Calculated properties

According to DFT-PBE, PdPtGeSi [Pm, #6] (uniaxial [001] strain of -1.2%) has a V/N of 15.9 Å³ per atom.
At the PET-MAD-S 1.6 (machine-learned potential) level, YAlO3 [R-3c, #167] ((0001) plane strained biaxially by +2%) shows a V/N of 10.4 Å³ per atom. When unstrained YAlO3 (P63/mmc) is measured, the volume is 12.34 Å³/atom (diffraction).
At the PET-OMat-S (machine-learned potential) level, Ga4Al3As7 [R3m, #160] shows a V/N of 23.7 Å³ per atom.
According to GFN1-xTB (tight binding), Ti3V2CN4 [R3m] (at 6 GPa) has a V/N of 8.3 Å³ per atom.
According to PET-MAD-S 1.6 (machine-learned potential), Ge3Si3C [Cm, #8] (uniaxial [001] strain of -1%) has a V/N of 17.9 Å³ per atom.
According to DFT-PBEsol, zinc-blende SnGe has a V/N of 28.6 Å³ per atom.
At the DFT-PBEsol level, HfTiN2 [P4/mmm, #123] ((001) plane strained biaxially by +1%) shows a V/N of 10.6 Å³ per atom.
According to PBE+D3(BJ), Sb2Te3 [R-3m, #166] has a V/N of 31.5 Å³ per atom. In the lab, Sb2Te3 (R-3m) shows a volume of 31.97 Å³/atom (302 K, diffraction).
According to MACE-MPA-0 (machine-learned potential), PbHg5Se6 [P3m1, #156] has a V/N of 32.6 Å³ per atom.
At the PET-OMat-S (machine-learned potential) level, Eu2CdZn [P4/mmm, #123] (at a pressure of 2 GPa) shows a V/N of 26.8 Å³ per atom.
At the PBE+D3(BJ) level, MgSnO2 [P4mm, #99] shows a V/N of 17.1 Å³ per atom.
According to SevenNet-0+D3(BJ) (machine-learned potential), PrBiSe2Cl2 [P4mm, #99] has a V/N of 25.0 Å³ per atom.
At the DFT-PBEsol level, Pb6S5Se [P-3m1] shows a V/N of 26.1 Å³ per atom.
According to DFT-PBE, Sn2CSi [P3m1, #156] (uniaxial [0001] strain of -1.2%) has a V/N of 21.7 Å³ per atom.
At the DFT (r2SCAN) level, Sr2CrMoO8 [I-4m2] (remark: doubtful) shows a V/N of 16.2 Å³ per atom.
At the DFT (r2SCAN) level, GaP [R-3m] shows a V/N of 20.3 Å³ per atom. Experiment gives GaP (F-43m) a volume of 20.24 Å³/atom (diffraction).
According to DFT-PBE, CoPdGe [P3m1, #156] has a V/N of 14.1 Å³ per atom.
According to DFT (r2SCAN), Tl3AsO3 [R3m, #160] has a V/N of 21.0 Å³ per atom.
According to rigid-ion Morse (force field), Li8SnO6 [R-3, #148] has a V/N of 8.9 Å³ per atom. When it is measured, the volume is 8.77 Å³/atom (diffraction).
According to PET-OMat-S (machine-learned potential), Ti2NbGe6 [C222, #21] has a V/N of 16.3 Å³ per atom.
According to rigid-ion Morse (force field), Sn3GeO8 [Cmmm, #65] (uniaxial [010] strain of +1%) has a V/N of 11.4 Å³ per atom.
According to DFT-PBEsol, ZrO2 [Pca21, #29] ((100) plane strained biaxially by +2%) has a V/N of 11.5 Å³ per atom. As measured, unstrained ZrO2 (Pca21) has a volume of 11.28 Å³/atom (diffraction).
At the DFT-PBE level, In2AgCuCl8 [P-4, #81] shows a V/N of 32.2 Å³ per atom.
According to DFT (r2SCAN), BaAl2ZrO6 [R32, #155] has a V/N of 10.8 Å³ per atom.
According to PET-OMat-S (machine-learned potential), Ru5Si3 [P63/mcm, #193] has a V/N of 13.5 Å³ per atom.
According to revTPSS, Ni2InBi [Pmn21, #31] has a V/N of 16.9 Å³ per atom.
At the DFT (LDA) level, HfO2 [C2/m, #12] shows a V/N of 13.9 Å³ per atom. Measurements on HfO2 (P21/c) find a volume of 11.53 Å³/atom (diffraction).
At the r2SCAN+rVV10 level, Hg2WO4 [C2/c, #15] shows a V/N of 16.1 Å³ per atom.
According to MACE-MPA-0+D3(BJ) (machine-learned potential), GeSi6C7 [I-4m2, #119] ((100) plane strained biaxially by -2%) has a V/N of 10.2 Å³ per atom.
At the DFT (r2SCAN) level, CaC2-type SrC2 shows a V/N of 19.1 Å³ per atom. Experimentally, SrC2 (I4/mmm) has a volume of 19.09 Å³/atom (diffraction).
According to DFT (r2SCAN), In6P5As [Cm] has a V/N of 26.2 Å³ per atom.
According to DFT-PBE, SrCaNCl [R3m, #160] has a V/N of 21.3 Å³ per atom.